Simulation summary

Task: estimate the LDA result for Sn2SSe (Amm2) (-3% biaxial strain in the (001) plane).
Answer: E_strained − E_unstrained 18.86 meV atom⁻¹ and half-trace of the in-plane stress tensor (compression negative) -4.318 GPa

Task: estimate the PBE result for TaSi2C3 (P3m1) (remark: doubtful: it includes the strain energy of another functional's geometry).
Answer: ΔHf 0.55 eV atom⁻¹

Q: What does r²SCAN give for SrPb3 (Pm-3m)?
A: The unit-cell parameter a is 5.009 Å, the crystal density is 9.373 g cm⁻³, the avg. NN distance rNN is 3.542 Å, the smallest first-neighbour distance of lead is 3.542 Å and the maximum distance from Pb to its first-shell neighbors is 3.542 Å.

Task: estimate the HSE06@PBE result for Ga2AlP3 (I-4m2) (+0.5% uniaxial strain along [100]).
Answer: computed direct band gap 2.464 eV

Q: What does HSE06 give for Y3InN4 (C2/c) (remark: doubtful: it includes the strain energy of another functional's geometry)?
A: The energy measured from that of the C2/m ordering with an unlike-pair fraction of 42% is -0.446 meV atom⁻¹.

Task: estimate the revPBE result for CoPtPd2Si4 (Pm) (-0.75% uniaxial strain parallel to [001]).
Answer: density of electronic states g(E) within roughly 0.2 eV on either side of the Fermi level 0.266 states/eV per atom

Task: estimate the PBE result for B2 RuNb (Pm-3m).
Answer: density of electronic states g(E) within roughly 0.2 eV on either side of the Fermi level 1.630 states/eV per atom and mean carrier speed at the Fermi energy 3.266 10⁵ m/s

Task: estimate the PBE result for MgSnTa2O8 (Amm2) (biaxially strained by +1% in the (010) plane).
Answer: harmonic average of the effective mass of holes over crystal directions 1.522 mₑ, E_strained − E_unstrained 1.191 meV atom⁻¹ and half-trace of the in-plane stress tensor (compression negative) 1.496 GPa

Q: What does GW (G0W0@PBE) give for PbGeSSe (R3m)?
A: The computed band-gap energy is 0.23 eV.

Q: What does PBE+U give for NaVAs2O7 (C2)?
A: The V/N is 12.9 Å3/atom.

Task: estimate the PBEsol result for NbAlN2 (P3m1).
Answer: density of electronic states g(E) within roughly 0.2 eV on either side of the Fermi level 0.434 states/eV per atom and mean carrier speed at the Fermi energy 3.090 10⁵ m/s

Task: estimate the LDA result for FeNiB (Ima2) (-1.2% uniaxial strain parallel to [010]).
Answer: net magnetic moment μ 0.75 Bohr magnetons per atom

Q: What does PBE give for Pr4CoIn6Ga6 (Im-3m)?
A: The unit-cell parameter a is 9.188 Å.

Task: estimate the PBE result for LuSi2NbO8 (I-4m2) (remark: doubtful).
Answer: electron band mass 2.26 mₑ

Task: estimate the r²SCAN result for L12 Ni3Pd (Pm-3m) (no spin).
Answer: mean carrier speed at the Fermi energy 1.705 10⁵ m/s and E − E(FM start) 145.6 meV per Ni atom

Q: What does r²SCAN give for ZrTa (P-3m1)?
A: The V/N is 20.5 Å3/atom.

Q: What does EAM (force field) give for B11 TiCu (-0.75% uniaxial strain parallel to [110])?
A: The V/N is 14.8 Å3/atom.
In experiments on unstrained TiCu (P4/nmm), the volume is 14.22 Å³/atom (diffraction).

Q: What does HSE06@PBE give for H3TeCCl3 (P21/c) (+2% uniaxial strain parallel to [010])?
A: The computed direct band gap is 4.103 eV.

Q: What does GFN1-xTB (tight binding) give for Co2NiSi6 (I4/mmm) (+2% uniaxial strain parallel to [100])?
A: The V/N is 14.1 Å3/atom.

Q: What does PBE+D3(BJ) give for SnPtS4 (P2/m)?
A: The unit-cell parameter a is 5.299 Å, the unit-cell edge length b is 3.628 Å, the c is 6.251 Å, the crystal density is 6.108 g cm⁻³, the avg. NN distance rNN is 2.428 Å and the lattice parameter β (conventional cell) is 90.77 deg.

Task: estimate the r²SCAN result for Pb3S2Se (P-3m1).
Answer: minimum optical phonon frequency ω_min at the Γ point (imaginary modes negative) 35.54 1/cm

Q: What does GW (G0W0@PBE) give for orthorhombic perovskite BaTiO3 (+2% uniaxial strain parallel to [010])?
A: The computed band-gap energy is 4.26 eV.
When unstrained BaTiO3 (perovskite, P4mm) is measured, the band gap is 3.3 eV (approximate).

Task: estimate the PBEsol result for Al6P5As (P3m1) ((0001) biaxial strain, ε∥ = +2%, ε⊥ = 0).
Answer: minimum optical phonon frequency ω_min at the Γ point (imaginary modes negative) 56.21 1/cm and ε∞ (isotropic average) 8.627

Q: What does PBE give for RbHg2BO3F2 (R32) (remark: doubtful)?
A: The harmonic average of the effective mass of holes over crystal directions is 2.243 mₑ.